DFT results

We ran LDA on SrNi₂In₂ in I4/mmm, tetragonal and found that its volume per atom is 19.6 Å³/atom.
We ran PBEsol on Mo₂C in P3̄m1, trigonal (remark: without LO-TO splitting) and found that its highest Γ-point phonon frequency is 624 1/cm.
We ran PET-OMAD-S (machine-learned potential) on HfZr5Ga3N3 in Cm and found that its K_0 is 140 GPa.
When Ag₄Br₃Cl in Amm2, orthorhombic is calculated with PBEsol, the average electron effective mass is 0.21 mₑ.
When PdTeO₃ in P2₁/m, monoclinic ((001) plane strained biaxially by +1%, remaining dimensions unchanged) is calculated with rVV10 (remark: without LO-TO splitting), the highest Γ-point phonon frequency is 623 1/cm.
When Ba₂PCl in R3̄m, rhombohedral is calculated with HSE06@PBE, the calculated electronic band gap is 1.82 eV.
When Sr₄Cd₄SiGe₃ in I4mm, tetragonal (keeping the Ca₄Cd₄SiGe₃ lattice) is calculated with HSE06, the calculated electronic band gap is 0.00 eV.
We ran WC on Sc₄PAs₃ in Cmmm, orthorhombic and found that its density of states within about 0.2 eV of the Fermi energy is 0.137 states/eV per atom.
We ran HSE06 on Be₂Zn₃Se₃TeS in Cm, monoclinic and found that its ΔE_f is -0.83 eV atom⁻¹.
We ran PBEsol on Zr₂FeRh in P4/mmm, tetragonal and found that its magnetic moment is 0.19 μB/atom.
When In₄PAsSb₂ in R3m, rhombohedral (at a pressure of 1 GPa) is calculated with PBEsol, the calculated electronic band gap is 0.00 eV.
In experiments on unstrained MgAl2O4 (cubic spinel, Fd-3m), the highest zone-centre phonon is 768 cm⁻¹ (single crystal, confocal Raman). When MgAl2O4 spinel in Fd-3m (+2.4% uniaxial strain along [111], other dimensions held) is calculated with r2SCAN+D3(BJ) (remark: without LO-TO splitting), the highest Γ-point phonon frequency is 758 1/cm.